Calculated properties

Ga2AlN3 (I-4m2), P = 5 GPa
functional: B3LYP
calculated smallest direct gap: 4.395 eV
lab value: Ga2AlN3 (alloy, P63mc): band gap 4.09 eV (film, photoluminescence peak)

InGa3As2Sb2 (Amm2)
functional: hybrid DFT (HSE06)
calculated bandgap: 0.29 eV